Ca2(BO3)Cl (P21/c): calculated and measured properties

Volume: experiment: 14.96 Å³/atom (diffraction) | calculated: DFT (r2SCAN) 14.88 Å³/atom